First-principles data

formula, space group, case, functional, remark, result, measured
ordered Sc0.5Al0.5N, P3m1, at 15 GPa, DFT-PBEsol, -, lattice constant a 3.435 Å; lattice parameter c 4.232 Å; calculated density 3.838 g/cm^3; average nearest-neighbor distance 1.983 Å; smallest first-neighbour distance of scandium 1.983 Å; largest Sc–ligand distance in the first coordination shell 2.115 Å, -
strontium hafnate, Pm-3m, at 20 GPa, DFT-PBEsol, -, lattice constant a 3.971 Å; calculated density 8.329 g/cm^3; average nearest-neighbor distance 2.150 Å; ⟨d⟩ from the Hf site to its 6 NNs 1.986 Å, "SrHfO3 (E2_1 (perovskite type), Pm-3m) at ambient pressure: a = 4.08 Å (listed as cubic, diffraction); SrHfO3 (perovskite) at ambient pressure: density = 7.74 g/cm³ (from unit-cell volume)"
Sr2RuTaO6, P4/mmm, (001) plane strained biaxially by +1.6%, DFT (r2SCAN), -, lattice constant a 4.068 Å; lattice parameter c 7.928 Å; calculated density 7.002 g/cm^3; average nearest-neighbor distance 2.134 Å; smallest first-neighbour distance of strontium 2.689 Å; largest Sr–ligand distance in the first coordination shell 3.000 Å, -
ordered In0.5Ga0.5Sb0.5As0.5, Pmm2, -, DFT-PBE, -, lattice constant a 4.360 Å; b 4.392 Å; lattice parameter c 6.234 Å; calculated density 5.303 g/cm^3; average nearest-neighbor distance 2.627 Å, -
BaFe2S3, Cmcm, "ε_[100] = -1.5%, uniaxial", DFT-PBE, doubtful, lattice constant a 8.623 Å; b 10.79 Å; lattice parameter c 5.187 Å; calculated density 4.749 g/cm^3; average nearest-neighbor distance 2.347 Å; smallest first-neighbour distance of iron 2.168 Å, "BaFe2S3 (Cmcm): a = 8.776, b = 11.225, c = 5.283 Å (295 K, powder X-ray diffraction, on the paper's own axes)"
Pt2PdNiSi4, Pm, +1% biaxial strain in the (100) plane, DFT-PBEsol, -, lattice constant a 5.392 Å; b 3.559 Å; lattice parameter c 5.930 Å; calculated density 9.742 g/cm^3; average nearest-neighbor distance 2.378 Å; smallest first-neighbour distance of silicon 2.347 Å, -
RuIr, P-6m2, -, DFT-PBEsol, -, lattice constant a 2.708 Å; lattice parameter c 4.307 Å; calculated density 17.81 g/cm^3; average nearest-neighbor distance 2.661 Å; smallest first-neighbour distance of iridium 2.661 Å; largest Ir–ligand distance in the first coordination shell 2.708 Å, -
copper tantalum selenide, P-43m, -, DFT-PBEsol, -, lattice constant a 5.602 Å; calculated density 6.495 g/cm^3; average nearest-neighbor distance 2.434 Å, a = 5.664 Å (powder)
Ti4Mo2CN, P-3m1, at 8 GPa, DFT-PBE, -, lattice constant a 2.901 Å; lattice parameter c 14.10 Å; calculated density 6.615 g/cm^3; average nearest-neighbor distance 2.263 Å; smallest first-neighbour distance of nitrogen 2.061 Å; largest N–ligand distance in the first coordination shell 2.061 Å, -
nickel tantalate, P-1, (001) plane strained biaxially by -2%, DFT-PBEsol, -, lattice constant a 4.880 Å; b 7.234 Å; lattice parameter c 9.312 Å; calculated density 8.030 g/cm^3; average nearest-neighbor distance 1.844 Å; smallest first-neighbour distance of tantalum 1.770 Å, -
Ru2HgSi, P4/mmm, "ε_[110] = +1.2%, uniaxial", DFT-PBEsol, -, lattice constant a 2.936 Å; lattice parameter c 6.753 Å; calculated density 12.29 g/cm^3; average nearest-neighbor distance 2.571 Å; smallest first-neighbour distance of silicon 2.466 Å; largest Si–ligand distance in the first coordination shell 2.493 Å, -
lead metagermanate, Cm, "ε_[100] = -2%, uniaxial", DFT (LDA), -, lattice constant a 13.34 Å; b 2.970 Å; lattice parameter c 7.236 Å; calculated density 7.745 g/cm^3; average nearest-neighbor distance 1.908 Å; smallest first-neighbour distance of oxygen 1.734 Å, unstrained PbGeO3 (phase not stated): density = 6.54 g/cm³ (single crystal)
TaCrCo2B2, P-62m, -, DFT-PBE, -, lattice constant a 8.208 Å; lattice parameter c 3.113 Å, -
PdNiGeSi, Pm, -, DFT-PBE, -, lattice constant a 5.662 Å; b 3.351 Å; lattice parameter c 6.060 Å; calculated density 7.679 g/cm^3; average nearest-neighbor distance 2.388 Å; angle between the a and c axes of the conventional cell 90.53 °, -
NbMoSe3S, P3m1, -, PBE+D3(BJ), -, lattice constant a 3.320 Å; lattice parameter c 12.43 Å; calculated density 6.406 g/cm^3; average nearest-neighbor distance 2.517 Å; smallest first-neighbour distance of sulfur 2.454 Å; largest S–ligand distance in the first coordination shell 2.454 Å, -
Zr6Mn8Ni8Ge7, Fm-3m, -, DFT-PBE, -, lattice constant a 11.72 Å, -
Mg5ZnO6, C2/m, -2.4% biaxial strain in the (001) plane, DFT-PBEsol, -, lattice constant a 15.13 Å; b 2.915 Å; lattice parameter c 5.227 Å; calculated density 4.297 g/cm^3; average nearest-neighbor distance 2.059 Å; smallest first-neighbour distance of magnesium 2.052 Å, -
NbSi2C3, P3m1, (11-20) plane strained biaxially by -2.4%, DFT (r2SCAN), -, lattice constant a 3.121 Å; lattice parameter c 15.72 Å; calculated density 4.551 g/cm^3; average nearest-neighbor distance 1.899 Å; smallest first-neighbour distance of carbon 1.856 Å; largest C–ligand distance in the first coordination shell 2.124 Å, -
CsGaOSe, Pmm2, at 1 GPa, DFT-PBEsol, -, lattice constant a 3.386 Å; b 3.984 Å; lattice parameter c 7.233 Å; calculated density 5.064 g/cm^3; average nearest-neighbor distance 2.275 Å; smallest first-neighbour distance of oxygen 1.948 Å, -
Te2GeO6, P21/c, "ε_[001] = +1%, uniaxial", DFT-PBEsol, -, lattice constant a 5.247 Å; b 6.811 Å; lattice parameter c 9.003 Å; calculated density 5.306 g/cm^3; average nearest-neighbor distance 1.898 Å; smallest first-neighbour distance of germanium 1.892 Å, -
cubic STO, Pm-3m, -, DFT-PBE, -, lattice constant a 3.942 Å; calculated density 4.972 g/cm^3; average nearest-neighbor distance 2.134 Å, "a = 3.9 Å (cubic), density = 5.13 g/cm³ (synthetic)"
CrFeSeTe, P3m1, -, DFT-PBEsol, -, lattice constant a 3.853 Å; lattice parameter c 5.324 Å; calculated density 7.629 g/cm^3; average nearest-neighbor distance 2.508 Å, -
O3-NaRhO2, -, (0001) plane strained biaxially by -1.5%, DFT-PBEsol, -, lattice constant a 3.075 Å; lattice parameter c 15.45 Å; calculated density 6.218 g/cm^3; average nearest-neighbor distance 2.127 Å; smallest first-neighbour distance of sodium 2.356 Å; largest Na–ligand distance in the first coordination shell 2.356 Å, "unstrained NaRhO2 (R-3m): a = 3.097, c = 15.527 Å (diffraction)"
KCrGeO4, P213, -, PBE+U, -, lattice constant a 8.087 Å, -